Computed values

Ga3VO7 (space group R3m) by AFQMC on the volume (with the RPA's size correction) -> auxiliary-field QMC bulk modulus B 149.6 GPa, V_AFQMC 11.99 Å³ per atom, relative change in cell volume on going from DFT to auxiliary-field QMC 1.0 %
Li8Sb2Te (space group I4/mmm) by r²SCAN -> shear elastic modulus 25 GPa, tensile modulus 59 GPa
ordered CdSe0.875S0.125 (space group F-43m) by r²SCAN+rVV10 -> volume per atom 27.9 Å³ per atom
orthorhombic TiNiSi by r²SCAN -> magnetization M 0.00 μ_B/atom
CsCuO2 (space group Cmcm) by r²SCAN+U -> volume per atom 21.9 Å³ per atom; vs experiment: volume = 21.59 Å³/atom (diffraction)
Mg2CdTe3 (space group Cc) by HSE06 -> calculated VBM–CBM gap 2.65 eV
ScO (space group Pmmn) by r²SCAN -> enthalpy of formation -3.14 eV/atom
Rb3Ca2Cl7 (space group I4/mmm) by r²SCAN -> enthalpy of formation -2.51 eV/atom
Mg2VO3 (space group P-3m1) by r²SCAN+U+rVV10 -> max. atomic moment 2.16 μ_B, spontaneous magnetization 0.00 T, FM stabilisation energy against the most favourable competing order -283 meV per magnetic atom
cubic antiperovskite Ca3AsN by time-dependent r²SCAN -> position of the main maximum of −Im(1/ε) in TD-DFT 14.1 eV
MgCdSi2P4 (space group I-4) by an optimally tuned hybrid with spin-orbit coupling -> calculated VBM–CBM gap 2.26 eV
ordered Zr1.5Ti0.5Cu (space group P4mm) by r²SCAN -> volumetric mass density 6.81 g cm⁻³, formation energy with respect to competing phases 15 meV/atom, atomization energy per atom 5.03 eV/atom, electronic DOS g(EF) 0.54 per eV per atom